Simulation summary

Formula  Symmetry  System  Functional  Remark  Result  measured
LiSr2CuAs2  P-6m2  -  DFT-PBEsol  -  formation energy per atom -0.9 eV/atom  -
Mg4ZnCd3Hg4  P-43m  -  hybrid DFT (HSE06)  -  DOS near EF (about ±0.4 eV) 0.341 states/eV per atom  -
GaAl3N4  R-3m  -  PET-MAD-S 1.6 (machine-learned potential)  -  volume per atom 9 Å^3/atom  -
beryllium oxide (BeO)  F-43m  under biaxial strain of -1% in the (110) plane  MS2  -  volume per atom 7 Å^3/atom  unstrained BeO (P63mc): volume = 6.90 Å³/atom (diffraction)
Cs2KRbCa4Sb4  I4mm  -1.5% uniaxial strain along [100], other dimensions held  DFT (LDA)  -  E_strain 1.164 meV per atom; stress along the uniaxial loading direction (positive for tension) -0.643 GPa  -
KNaSnPbBr6  R3  -  DFT (r2SCAN)  -  electron effective mass m* 0.70 mₑ  -
Bi3SbSe6  R3m  -  HSE06+D3(BJ)  without LO-TO splitting  ω_max(Γ) 208 cm⁻¹  -
ZnCdSe2  Cm  -  DFT (r2SCAN)  -  volume per atom 26 Å^3/atom  -
Zr3SSe5  P3m1  under biaxial strain of -1% in the (0001) plane  r2SCAN+D3(BJ)  -  lattice parameter a 3.731 Å; cell length c 18.43 Å; ρ_calc 5.236 g/cm3; nearest-neighbor distance averaged over all atoms 2.653 Å; shortest center-to-vertex distance in the Zr coordination polyhedron 2.561 Å; longest Zr bond length in the first coordination shell 2.692 Å  -
BaSrZn2  P4/mmm  -  PET-MAD-S 1.6 (machine-learned potential)  -  wavenumber of the lowest-lying optical phonon at the Brillouin zone centre (negative if imaginary) 78.89 cm⁻¹  -
Sc3ZrSb2  P-4m2  -  MS0  -  volume per atom 23 Å^3/atom  -
Li3Zr3PdPt2Ga3  Imm2  -  GW (G0W0 from PBEsol)  -  calculated energy gap 1.4 eV  -
Zn2GeTe4  I-42m  uniaxial ε_[100] = +1.5%, ε⊥ = 0  hybrid DFT (HSE06)  -  nearest-neighbor distance averaged over all atoms 2.623 Å; shortest center-to-vertex distance in the Zn coordination polyhedron 2.674 Å; longest Zn bond length in the first coordination shell 2.676 Å  -
LuOs2Si2  I4/mmm  -  DFT-PBEsol  -  DOS near EF (about ±0.4 eV) 0.573 states/eV per atom; maximum phonon frequency at Γ (simulation cell) 473.6 cm⁻¹  -
WMo2  Cmme  -  DFT (r2SCAN)  -  volume per atom 16 Å^3/atom  -
Ba3InN3  P63/m  -  DFT-PBEsol  without LO-TO splitting  ω_max(Γ) 512 cm⁻¹  -
CdZn3S2Se2  P3m1  -  Stillinger-Weber (force field)  -  volume per atom 22 Å^3/atom  -
ZnSbInS4  Imma  -  DFT-PBEsol  without LO-TO splitting  ω_max(Γ) 336 cm⁻¹  -
SrLaAg2Ge2  P-3m1  -  hybrid DFT (HSE06)  -  wavenumber of the lowest-lying optical phonon at the Brillouin zone centre (negative if imaginary) 57.60 cm⁻¹  -
Rb2CrF5  P4/mmm  under biaxial strain of +3% in the (001) plane  HSE03  -  calculated energy gap 4.9 eV  -
AuPSe2  P1  -  rev-vdW-DF2  -  calculated energy gap 0.0 eV  -
InGa2P2As  I-4m2  +3.6% (001) biaxial strain, out-of-plane dimension fixed  DFT-PBEsol  -  E_strain 26.18 meV per atom; mean in-plane stress (negative in compression) 5.001 GPa  -
Ti3S3Se2Te  Cm  -  optB88-vdW  -  DOS near EF (about ±0.4 eV) 0.391 states/eV per atom  -
Mg4NiRh  Cmmm  -  DFT (r2SCAN)  -  longest Rh bond length in the first coordination shell 2.647 Å  -
AgAlO2  P63/mmc  +2% uniaxial strain along [0001]  DFT (r2SCAN)  -  calculated energy gap 1.7 eV  unstrained AgAlO2 (β, cristobalite type): band gap = 2.83 eV
W3Mo  Pmm2  -  hybrid DFT (HSE06)  -  calculated energy gap 0.0 eV  -
titanium orthosilicate (TiSiO4)  C2221  -  r2SCAN50+SOC  -  calculated min. direct gap 9.535 eV  -
monoclinic As2Se3  P21/c  -1% uniaxial strain along [001]  r2SCAN+D3(BJ)  -  volume per atom 26 Å^3/atom  unstrained As2Se3 (P21/c): volume = 25.93 Å³/atom (diffraction)
Sc2Zr2Ag  I4/mmm  -  revTPSS  doubtful: it includes the strain energy of another functional's geometry  formation energy per atom -0.1 eV/atom  -
NiAs-type IrSb  -  -  MS1  -  DOS near EF (about ±0.2 eV) 0.450 states/eV per atom; average band velocity magnitude at EF 8.141 10⁵ m/s  -
Hf2SnSSe5  Cm  -  r2SCAN+D3(BJ)  -  electron effective mass m* 0.43 mₑ  -
Mn2ReFeB4  Pm  -  DFT-PBEsol  -  formation energy per atom -0.4 eV/atom  -